Simulation summary

(010) Al3Ag4 surface [No. 8], 7.4 Å thin film by HISS → calculated Eg 0.00 eV
Mo2TiHfN2 [No. 74] by r²SCAN → mean interatomic distance between titanium and its 5 nearest neighbouring atoms 2.197 angstrom
Mo2WSn2S10 [No. 1], neutral antisite W on the Mo sublattice, 30-atom supercell, elemental reference states by PET-OMAD-S (machine-learned potential) (remark: doubtful: it includes the strain energy of another functional's geometry) → ΔEf 0.22 eV
(100) Ni5Ge surface [No. 12], 14.7 Å thin film by HSE → calculated Eg 0.00 eV
Ru2Ta16C9 [No. 12], small pair separation by PET-OMAD-S (machine-learned potential) → defect–defect interaction energy (negative if attractive) 0.031 eV
TiSe2 [Fd-3m], (001) surface, 12.6 Å film by GGA-PBEsol → γ_surf 0.46 J/m^2
Sn2Hg2Ag4SeS7 [No. 1] by B1WC (remark: doubtful: it includes the strain energy of another functional's geometry) → alloy formation enthalpy from the Pmn21 parent compounds Ag2HgSnSe4 and Ag2HgSnS4 -0.750 meV per atom
Ni3Pt3Fe [No. 160] by PBEsol+DMFT → maximum long-time d-shell magnetic moment in the paramagnetic phase 2.645 μ_B, largest instantaneous d-electron local moment 2.858 μ_B
In3PAs2 [No. 6], Zn-on-In substitution (site 4 of 6), site fraction 1/12 by r²SCAN+SOC → calculated largest energy gap near the Fermi level 0.385 eV, calculated ε(lowest unoccupied) − ε(highest occupied) 0.000 eV; vs expt.: undoped In3PAs2 (alloy, F-43m): band gap 0.7 eV (0 K, transmission edge and photoluminescence)
In2Ga2P3As, (11-20) film, about 10 Å thick (on the ordered crystal's own axes), with N for the outermost As by HISS → calculated lowest direct bandgap 2.245 eV
(10-10) Pt2Sc3 surface [No. 164], 15.7 Å thin film by r²SCAN+rVV10 (remark: doubtful: it includes the strain energy of another functional's geometry) → γ_surf 2.01 J/m^2
MgAg5Ga6 [C2/m], neutral Mg-on-Ag antisite (next to 6 Ag and 6 Ga), 36-atom cell, from the pure elements by LDA (remark: doubtful: it includes the strain energy of another functional's geometry) → ΔEf -0.35 eV
Ta2CS2, vanadium-on-Ta substitution in a sheet, site fraction 1/14 by PET-OMAD-S (machine-learned potential) → substitutional energy 0.59 eV
Al4GaInY2 [No. 123] by r²SCAN → mean atomic volume 20.0 Å³ per atom
Ni4LaSi [No. 65], Hf-on-La substitution, site fraction 1/6 by r²SCAN+rVV10+SOC (remark: doubtful: it includes the strain energy of another functional's geometry) → substitutional energy -0.11 eV
A15 V3Ge, Na-on-Ge substitution, site fraction 1/8 by optPBE-vdW (remark: doubtful: it includes the strain energy of another functional's geometry) → substitutional energy 5.32 eV
(101) Y2Sb surface [No. 129], 11.7 Å thin film by GAM (remark: doubtful: it includes the strain energy of another functional's geometry) → γ_surf 1.28 J/m^2
Ga4AuPt3Sr2 [No. 21], Si-on-Ga substitution (site 2 of 3), site fraction 1/12 by r²SCAN → substitutional energy -0.01 eV
GaCo2Ti [No. 225], Nb-on-Ti substitution, site fraction 1/8 by GGA-PBEsol → unit cell dimension a 5.771 angstrom, ⟨d⟩ from the doped site to its 8 NNs 2.512 angstrom, change in cell volume per atom 0.945 %
NiFeCoO4 [No. 74], neutral vacant O site (next to 2 Co, 1 Fe and 1 Ni), 28 atoms/cell by r²SCAN+rVV10 (remark: doubtful: the moment doesn't fit the electron count, so bands are partly filled on this k-mesh) → total spin moment per cell 35.2 μ_B, largest single-site spin moment (m_max) 3.792 μ_B
BeZnS2 [I-42d], neutral S vacancy, 32-atom cell, from the pure elements by MACE-MPA-0 (machine-learned potential) → ΔEf 3.71 eV
TbAgTe2 [P-421m], (001) surface, 9.4 Å film by r²SCAN (remark: not the ground state; doubtful: it includes the strain energy of another functional's geometry) → γ_surf 0.39 J/m^2
KMoPO5Cl [P4/nmm], (100) surface, 6.4 Å film by LDA (remark: doubtful: it includes the strain energy of another functional's geometry) → γ_surf 0.29 J/m^2
RbK5P2 [P3m1], (11-20) surface, 8.5 Å film by HISS → EA 1.90 eV